Calculated properties

VFe$_{2}$ [I4/mmm, No. 139] by revTPSS (remark: doubtful) → volume 12 Å3/atom
Cu2CdGeSe3Te [Cm], -1% uniaxial strain along [010] by DFT (r2SCAN) → volume 24 Å3/atom
Li$_{3}$Cl$_{2}$At [Imm2, No. 44], (001)-plane biaxial strain: -1.2% by DFT (r2SCAN) → volume 25 Å3/atom
InGaN$_{2}$ [P3m1, No. 156], at 3 GPa by DFT (r2SCAN) → volume 13 Å3/atom
Ti$_{4}$CuZn [P4/mmm, No. 123] by LAK → volume 16 Å3/atom
PNO$_{2}$Cl$_{6}$ [C2/m, No. 12] by optB88-vdW → volume 19 Å3/atom
La$_{2}$Au$_{3}$Si [Pmm2, No. 25] by rMS-RPBEl → volume 24 Å3/atom
WMoSiGe3 [Cm] by PET-OMAD-S (machine-learned potential) → volume 14 Å3/atom
Sr$_{2}$AuAs [R-3m, No. 166] by DFT (PBEsol) → volume 31 Å3/atom
CdMgZn3STe4 [Cm] by DFT (PBEsol) → volume 28 Å3/atom
TiSi [Fm-3m, No. 225] by DFT (LDA) → volume 16 Å3/atom
TaNbW$_{2}$Mo$_{8}$ [P-1, No. 2], (100)-plane biaxial strain: +2.4% by hybrid DFT (HSE06) → volume 16 Å3/atom
InAlO2 [Pna21] by DFT (r2SCAN) → volume 16 Å3/atom
half-Heusler HfIrSb by DFT (PBEsol) → volume 21 Å3/atom
Cu$_{2}$Al$_{2}$S$_{3}$Te [C2, No. 5], (100)-plane biaxial strain: +1.5% by DFT (LDA) → volume 20 Å3/atom
TiNi$_{6}$Cd [P4/mmm, No. 123] by N12 → volume 12 Å3/atom
D022 VPt$_{3}$, +1.5% [110] uniaxial strain by DFT (PBEsol) → volume 14 Å3/atom [expt.: unstrained VPt3 (I4/mmm): volume = 14.58 Å³/atom (diffraction)]
Ag$_{3}$CuCl$_{4}$ [I-42m, No. 121], (100)-plane biaxial strain: +1.2% by DFT (PBEsol) → volume 24 Å3/atom
Sc$_{8}$Zr$_{2}$ZnHg [I4/mmm, No. 139] by DFT (r2SCAN) → volume 23 Å3/atom
KGeAs [P6$_{3}$mc, No. 186] by PET-OMAD-S (machine-learned potential) → volume 27 Å3/atom
CoSc$_{3}$N [Pm-3m, No. 221] by DFT (PBEsol) → volume 16 Å3/atom
orthorhombic OsB$_{2}$ [Pmmn, No. 59], (001)-plane biaxial strain: -1% by DFT (PBEsol) → volume 9 Å3/atom [expt.: unstrained OsB2 (Pmmn): volume = 9.18 Å³/atom (diffraction)]
NbTe2Cl2 [C2/m] by optB88-vdW → volume 28 Å3/atom
CdSiF$_{6}$ [R-3, No. 148], (10-10)-plane biaxial strain: -2% by SevenNet-0 (machine-learned potential) → volume 13 Å3/atom
RuSi [Cmcm, No. 63] by PET-MAD-S 1.6 (machine-learned potential) → volume 15 Å3/atom
CaZnPN [P4/nmm, No. 129] by DFT (r2SCAN) → volume 16 Å3/atom
Zr$_{8}$MgAl [P4/m, No. 83] by DFT (PBEsol) → volume 21 Å3/atom
In$_{2}$SnTe$_{3}$S$_{2}$ [P1, No. 1] by PET-OMAD-S (machine-learned potential) → volume 36 Å3/atom
Sn$_{3}$PbSe$_{2}$Te$_{2}$ [Fmm2, No. 42] by PET-OMat-S (machine-learned potential) → volume 32 Å3/atom
Co$_{4}$Si [I4/m, No. 87] by DFT (r2SCAN) → volume 11 Å3/atom
ZnPt2In [Pmm2] by hybrid DFT (HSE06) → volume 16 Å3/atom
MoPt$_{3}$ [I4/mmm, No. 139] by hybrid DFT (HSE06) → volume 15 Å3/atom